Computed values

Calculations on a neutral Pd-on-Si antisite defect (PdSi) (site 9 of 10) in TiCoPd₃Si₁₀ (Cm) (supercell of 45 atoms) with r²SCAN yield a DOS within ~0.4 eV of E_F of 0.353 states/eV per atom. With GGA-PBE, we obtain for Ni4As3Sb (Pmm2) an average volume per atom of 15 Å3/atom. Calculations on beta-Ga₂O₃ with AM05 yield a calculated largest E_g near the Fermi energy of 2.222 eV and a calculated gap between the highest occupied and lowest unoccupied levels of 2.222 eV. When it is measured, the band gap is 4.7 eV (beta (monoclinic), XPS O 1s energy loss). With PET-OMat-S (machine-learned potential), we obtain for Pb substituting for Mg (PbMg) (site 2 of 3) in MgSi (P1̄) (1 in every 18 substituted) an energy of substitution of 1.0 eV. With r²SCAN, we obtain for the (001) surface plane of B1 ZrN (slab thickness = 15.9 Å) a specific surface energy of 1.6 J/m². With r²SCAN, we obtain for Fe substituting for Ru (FeRu) in ThRu₂B₂ (Fddd) (Fe doping level: 12.5%) a DOS within ~0.4 eV of E_F of 0.345 states/eV per atom. Calculations on the (010) surface plane of Ti₃MoN₂ (Imm2) (slab thickness = 8.3 Å) with LDA (remark: doubtful: it includes the strain energy of another functional's geometry) yield a specific surface energy of 2.3 J/m². With r²SCAN, we obtain for ordered In₀.₅Ga₀.₅P₀.₇₅As₀.₂₅ (Pmm2) an average volume per atom of 24 Å3/atom.